Computed values

Calculations on Ga3AlN2P2 (P3m1) with DFT (PBEsol) yield an incompressibility of 115 GPa.

Calculations on AgAu$_4$Sn (F$\bar{4}$3m) with DFT-LDA yield an incompressibility of 133 GPa.

Calculations on B$_4$Nb$_2$V (Immm) with DFT (PBEsol) yield an incompressibility of 282 GPa.

With HSE06 hybrid DFT, we obtain for HfPdTi (P4/nmm) an incompressibility of 147 GPa.

Calculations on CaSb$_2$V (R3m) with MACE-MPA-0 (machine-learned potential) (remark: doubtful: it relaxed to a cell whose proportions differ from the given one's by over 8%) yield an incompressibility of 47 GPa.

With PET-OMat-S (machine-learned potential), we obtain for CCr$_2$N$_2$Ti (P3m1) an incompressibility of 330 GPa.

With HSE06 hybrid DFT, we obtain for Mg$_3$RuSc$_2$ (P4/mmm) an incompressibility of 59 GPa.

Calculations on AuCa$_2$N (R3m) with PET-OMAD-S (machine-learned potential) yield an incompressibility of 59 GPa.

With HSE06 hybrid DFT, we obtain for N$_3$NbVZr (P3m1) an incompressibility of 310 GPa.

Calculations on Au$_2$IrRu (I$\bar{4}$m2) with HSE06 hybrid DFT yield an incompressibility of 249 GPa.

With DFT (PBEsol), we obtain for CuPSr (P$\bar{6}$m2) an incompressibility of 74 GPa.

With MACE-MPA-0 (machine-learned potential), we obtain for Cl$_6$CsNa$_2$Rh (R$\bar{3}$) an incompressibility of 15 GPa.

In the lab, Al2Cu (I4/mcm) shows a bulk modulus of 117 GPa (powder, equation of state fit). With r2SCAN meta-GGA, we obtain for khatyrkite (Al$_2$Cu) an incompressibility of 114 GPa.

With PET-MAD-S 1.6 (machine-learned potential), we obtain for Br$_6$LiNaSn$_2$ (R3) an incompressibility of 6 GPa.

Calculations on MgCd3S2Te2 (Cm) with PET-MAD-S 1.6+D3(BJ) (machine-learned potential) yield an incompressibility of 48 GPa.

Calculations on AgCs$_5$I$_4$ (I4/mmm) with DFT (PBEsol) yield an incompressibility of 9 GPa.

Calculations on CdHgTe$_4$Zn$_2$ (P$\bar{4}$m2) with DFT (PBEsol) yield an incompressibility of 46 GPa.

With DFT (PBEsol), we obtain for LaTi2Zn (P4mm) an incompressibility of 76 GPa.

Calculations on SrLu2S4 (Fd-3m) with DFT (PBEsol) yield an incompressibility of 61 GPa.

Calculations on H$_4$KNaRb$_2$ (Cmmm) with BEEF-vdW yield an incompressibility of 12 GPa.

With DFT (PBEsol), we obtain for AlMnNi (P4/nmm) an incompressibility of 204 GPa.

With HISS, we obtain for AgGa$_2$LiSe$_4$ (I$\bar{4}$) an incompressibility of 49 GPa.

Calculations on MoRuTaV (P4mm) with SevenNet-l3i5 (machine-learned potential) yield an incompressibility of 259 GPa.

With PET-OMat-S (machine-learned potential), we obtain for CaEr2S3 (P-3m1) an incompressibility of 80 GPa.

Calculations on Hf$_2$N$_3$Nb$_2$ (Imm2) with DFT (PBEsol) yield an incompressibility of 262 GPa.

With PET-OMat-S (machine-learned potential), we obtain for CaScNi2As2 (P-3m1) an incompressibility of 72 GPa.

Calculations on Ca$_4$Mg (I4/m) with HSE06 hybrid DFT yield an incompressibility of 19 GPa.

Calculations on C$_2$Ga$_2$TaTi$_3$ (P3m1) with PET-MAD-S 1.6 (machine-learned potential) yield an incompressibility of 142 GPa.

With PET-OMAD-S (machine-learned potential), we obtain for BaRbSb (F$\bar{4}$3m) an incompressibility of 20 GPa.

With PBE0-1/3, we obtain for LiNSeTh (R$\bar{3}$m) an incompressibility of 84 GPa.

With PET-OMAD-S (machine-learned potential), we obtain for CaISbSr (R3m) an incompressibility of 24 GPa.

Calculations on Cd$_4$P$_2$RbSb (R$\bar{3}$m) with DFT (PBEsol) yield an incompressibility of 39 GPa.